rhombohedral GaPdO2 (R-3m, #166) was studied in DFT (PBEsol), where its elastic constant C33 equals 574.1 GPa, its elastic constant C44 equals 43.46 GPa, its Drude plasma energy (mean over directions) equals 3.844 eV, its Drude plasma energy (in the basal plane) equals 4.644 eV, its Drude plasma energy (along c) equals 1.092 eV and its resistivity times mean free path, ρλ (mean over directions) equals 24.22 10⁻¹⁶ Ω m².
Ba3CoN2O (P4/mmm) was studied in DFT (PBEsol), where its density of states within about 0.2 eV of the Fermi level equals 0.421 states/eV per atom, its spin polarisation near the Fermi level equals 72.58 % and its largest spin moment on one atom equals 0.765 μB.
trigonal AgPt (P-3m1, #164) (at the lattice parameters of AuAg) was studied in r2SCAN meta-GGA, where its phonon-limited resistivity at 300 K equals 15 μΩ cm.
Within DFT (PBEsol), rhombohedral Ga2Zn2O5 (R3m, #160) is found to have a calculated band gap of 1.1 eV.
scheelite-type VLuO4 (I4_1/a, #88) was studied in SevenNet-l3i5 (machine-learned potential), where its lowest optical phonon at the zone centre (negative if imaginary) equals 103.4 cm⁻¹.
Within r2SCAN meta-GGA, tetragonal V2TiCaO8 (I-4m2, #119) (at the lattice parameters of CaZrV2O8) (remark: doubtful: two programs disagree under PBEsol) is found to have a lowest optical phonon at the zone centre (negative if imaginary) of -134.3 cm⁻¹.
CaSn2Br6 (R-3m) (on the lattice of CaPb2Br6) was studied in r2SCAN+rVV10, where its lowest optical phonon at the zone centre (negative if imaginary) equals 14.19 cm⁻¹.
monoclinic MgSeF (C2/m, #12) was studied in r2SCAN meta-GGA, where its volume equals 19 Å³/atom.
Within r2SCAN meta-GGA, orthorhombic NbTa2ZrB4 (Pmm2, #25) is found to have a volume of 12 Å³/atom.
rhombohedral ZnNiAgSr (R3m, #160) was studied in DFT (PBEsol) (remark: without LO-TO splitting), where its top optical phonon equals 222 cm-1.
Within r2SCAN meta-GGA, cubic GaY3C (Pm-3m, #221) (remark: doubtful: differences from other cells or methods may come from unequal k-meshes, smearings or other settings; without LO-TO splitting) is found to have a top optical phonon of 355 cm-1.
InB3Sb2As2 (Amm2) (-4.5% biaxial strain in the (001) plane, other dimensions held) was studied in HSE06 hybrid DFT, where its density of states within about 0.2 eV of the Fermi level equals 0.150 states/eV per atom, its energy relative to the unstrained cell equals 55.30 meV/atom and its mean in-plane stress, positive in tension equals -11.33 GPa.
monoclinic Tl2YLaTe4 (P2/m, #10) was studied in r2SCAN+SOC, where its hole mass (harmonic mean over directions) equals 0.237 m_e.
Within DFT (PBEsol), YCu2As2 (P-3m1) is found to have an energy of formation of -0.6 eV/atom.
Sc3CoIn2 (P4/mmm) was studied in HSE06 hybrid DFT, where its density of states within about 0.2 eV of the Fermi level equals 0.269 states/eV per atom, its spin polarisation near the Fermi level equals 7.45 % and its largest spin moment on one atom equals 1.807 μB.
Within HSE06 hybrid DFT, rhombohedral GaZn2Ag (R3m, #160) is found to have a lowest optical phonon at the zone centre (negative if imaginary) of 58.94 cm⁻¹.
Within MACE-MPA-0 (machine-learned potential), tetragonal CuRhZn4 (I4/mmm, #139) is found to have a lowest optical phonon at the zone centre (negative if imaginary) of 44.75 cm⁻¹.
Within r2SCAN meta-GGA, cubic TaHf3O (Pm-3m, #221) is found to have a volume of 17 Å³/atom.
K4ZnSb2 (R-3m) (-1% biaxial strain in the (10-10) plane) was studied in r2SCAN meta-GGA, where its volume equals 42 Å³/atom.
MgZnHgO3 (P2/m) (-1% uniaxial strain along [001]) was studied in r2SCAN meta-GGA, where its lowest optical phonon at the zone centre (negative if imaginary) equals 67.18 cm⁻¹, its mean electronic relative permittivity equals 5.507 and its long-wavelength refractive index (mean over directions) equals 2.347.
Within r2SCAN meta-GGA, orthorhombic ordered Ga0.25Al0.75Sb0.75As0.25 (Pmm2, #25) (+1.5% isotropic strain within the (100) plane) is found to have a lowest optical phonon at the zone centre (negative if imaginary) of 65.91 cm⁻¹.
cubic ZnS (under +6.75% shear between [110] and [001]) was studied in HISS, where its calculated band gap equals 3.7 eV. Experimentally, unstrained ZnS (zincblende, F-43m) has a band gap of 3.85 eV (19 K, measured value quoted from literature).
Within TM, orthorhombic Pd2Nb (Immm, #71) is found to have an energy of formation of -0.4 eV/atom.
Within HSE06+D3(BJ), orthorhombic WVS4 (Amm2, #38) (remark: doubtful) is found to have a volume of 16 Å³/atom.